First-principles data

Pd₂AgSb [No. 225] / r2SCAN+rVV10 / cell volume per atom: 17 Å³ per atom
TiSn₂S₃Se₃ [No. 156] / rVV10 / cell volume per atom: 24 Å³ per atom
AlB2-type zirconium diboride [No. 191], (101̄0) in-plane biaxial strain of -0.5% / GGA-PBEsol / cell volume per atom: 10 Å³ per atom [observed: unstrained ZrB2 (P6/mmm): volume 10.18 Å³/atom (diffraction)]
MgScCu₄ [No. 216] / OFR2 / cell volume per atom: 14 Å³ per atom
GaAlS₃ [No. 155] / r²SCAN / cell volume per atom: 18 Å³ per atom
LaCu₂Si [No. 166] / GGA-PBEsol / cell volume per atom: 18 Å³ per atom
LuScCu₂O₂Te₂ [No. 99] / HSE / cell volume per atom: 18 Å³ per atom
TiTaSi [P4/nmm] / DFT-LDA / cell volume per atom: 16 Å³ per atom
Mg₇Se₂Te₅ [No. 160] / GGA-PBEsol / cell volume per atom: 31 Å³ per atom
GaAlSSe2 [Cc], -1.5% biaxial strain in the (001) plane / DFT-LDA / cell volume per atom: 22 Å³ per atom
VRuPtAu [Pmmm], -1.5% biaxial strain in the (100) plane / SOGGA / cell volume per atom: 14 Å³ per atom
IrRh₇ [No. 225] / r2SCAN+rVV10 / cell volume per atom: 14 Å³ per atom
LaTaO₄ (lanthanum tantalate) [No. 88], (001) in-plane biaxial strain of +2.4% / PET-OMat-S (machine-learned potential) / cell volume per atom: 15 Å³ per atom [observed: unstrained LaTaO4 (Cmc21): volume 13.61 Å³/atom (diffraction)]
ScZr₂Al [No. 123] / r²SCAN / cell volume per atom: 21 Å³ per atom
ordered ZnSiP₀.₅As₁.₅ [No. 5] / DFT-LDA / cell volume per atom: 20 Å³ per atom
LiAgGa2Te4 [I-4] / vdW-DF3-opt1 / cell volume per atom: 30 Å³ per atom
Ti6PtSn2 [P-62m] / r2SCAN+SOC / cell volume per atom: 18 Å³ per atom
HfNb₅ [No. 12] / PET-MAD-S 1.6 (machine-learned potential) / cell volume per atom: 19 Å³ per atom
Ti3GaN [Pm-3m] / optB88-vdW / cell volume per atom: 14 Å³ per atom
Cu₂Bi₂O₂SSe [No. 99], -1.2% uniaxial strain parallel to [001] / r2SCAN+D4 / cell volume per atom: 16 Å³ per atom
Na2SrI4 [C2/m] / MS1 / cell volume per atom: 42 Å³ per atom
YAl₂N₃ [No. 44] / HSE / cell volume per atom: 13 Å³ per atom
Si₂Te [No. 63], under an applied pressure of 2 GPa / optB88-vdW / cell volume per atom: 25 Å³ per atom
HfIr₂Ga [No. 139] / GGA-PBEsol / cell volume per atom: 15 Å³ per atom